crystal, symmetry, theory, volume per atom [Å³ per atom], expt.
Ge3Te4, #166, HSEsol, 26, -
As2O6S, #18, HSE06+D3, 14, volume = 14.12 Å³/atom (diffraction)
As2HgO6, #162, r²SCAN, 12, "volume = 11.28 Å³/atom (293 K, diffraction)"
intermetallic Mo7Tc, #123, r²SCAN, 15, -
lithium platinum germanide (LiPtGe), #62, PBEsol, 16, -
FNaO6SrTa2, #74, r²SCAN, 13, -
GaMo4S8, F-43m, r²SCAN, 18, volume = 17.77 Å³/atom (diffraction)
strontium gold nitride (Sr8AuN4), #166, r²SCAN+rVV10, 28, -
cubic BAs, F-43m, HSEsol, 13, volume = 13.63 Å³/atom (diffraction)
indium aluminum sulfide (InAlS3), #169, r²SCAN+rVV10, 23, -
Ba2Al, C2/m, optB86b-vdW, 45, -
GeIn2MgN4, #121, HSE06, 14, -
ferroelectric LiO3Ta, #161, r²SCAN+D4, 10, "volume = 10.57 Å³/atom (293 K, diffraction)"
intermetallic ZrTi2Ga4, #139, r²SCAN, 17, -
calcium molybdenum oxide (CaMo2O4), #227, r²SCAN+U+rVV10, 14, -
Sr2DyTaO6, P21/c, r²SCAN+rVV10, 14, -
spinel CdIn2S4, -, r²SCAN+rVV10, 23, volume = 22.48 Å³/atom (diffraction)
intermetallic MoIr2, #62, r²SCAN, 15, -
KSb2Se4, #2, r²SCAN+rVV10, 29, -
magnesium scandium oxide (MgSc2O4), #227, HSE06, 12, -
intermetallic Ho6Mn23, #225, r²SCAN, 18, volume = 16.20 Å³/atom (diffraction)
barium yttrium oxide (Ba2Y2O5), #55, r²SCAN, 18, -
potassium indium oxide (KInO2), #166, HSE06+D3, 14, -
potassium lanthanum niobium oxide (KLa2NbO6), #12, r²SCAN, 16, -